First-principles data

Task: estimate the r2SCAN meta-GGA result for FeGaO5P in C2/m.
Answer: formation enthalpy -2.1 eV atom⁻¹

Task: estimate the r2SCAN+U result for CoMgO6Te2 in Pmc2_1.
Answer: net magnetic moment μ 0.0 Bohr magnetons per atom

Q: What does r2SCAN+rVV10 give for lithium perchlorate in P-1?
A: The net magnetic moment μ is 0.0 Bohr magnetons per atom.

Q: What does r2SCAN meta-GGA give for NaNpO4 in C2/m?
A: The formation enthalpy is -2.5 eV atom⁻¹.

Q: What does r2SCAN+U give for dibarium ferrite in I4/mmm?
A: The average volume per atom is 15 Å^3/atom.

Q: What does DFT (PBE) give for BBeNb in P-6m2?
A: The shear modulus is 210 GPa and the elastic modulus is 482 GPa.

Task: estimate the r2SCAN meta-GGA result for YRh2Sn in Fm-3m.
Answer: formation enthalpy -0.8 eV atom⁻¹

Task: estimate the GW (G0W0 from r2SCAN) result for SSeSn in P6_3mc.
Answer: calculated band gap 1.6 eV
Measurements on SSeSn (alloy, P-3m1) find a band gap of 1.59 eV (nanostructure, diffuse reflectance).

Task: estimate the DFT (PBE) result for HLaPdTe in P3m1.
Answer: net magnetic moment μ 0.0 Bohr magnetons per atom

Q: What does r2SCAN+rVV10 give for Br6CdTc in P312?
A: The formation enthalpy is -0.8 eV atom⁻¹.

Task: estimate the r2SCAN meta-GGA result for B2MnW in I-4m2 (remark: the magnetic order is undecided).
Answer: net magnetic moment μ 0.0 Bohr magnetons per atom

Q: What does r2SCAN+U give for chromium(II) oxide in Cmcm?
A: The net magnetization is 0.00 T.

Task: estimate the r2SCAN+rVV10 result for F8Li2U in P-1 (treated as non-magnetic).
Answer: compression modulus 35 GPa

Task: estimate the PBEsol+DMFT at 600 K with a fixed double counting result for hexagonal MnPtGa in P63/mmc (double counting: fixed, kelvin: 600).
Answer: magnetic-ion PDOS normalized to the total DOS at the poorer DMFT gap edge (0 when the gap is absent or determined by a wide band) 0.0 %

Q: What does r2SCAN meta-GGA give for CaCuSr3 in R-3m?
A: The ρ_calc is 2.76 g/cm³ and the E_coh is 2.30 eV atom⁻¹.

Task: estimate the r2SCAN meta-GGA result for BeFeSi in I4mm.
Answer: ρ_calc 5.40 g/cm³, signed distance to the hull of all other phases (positive above) 17 meV per atom and E_coh 4.63 eV atom⁻¹
Measurements on BeFeSi (Γ) find a density of 5.13 g/cm³.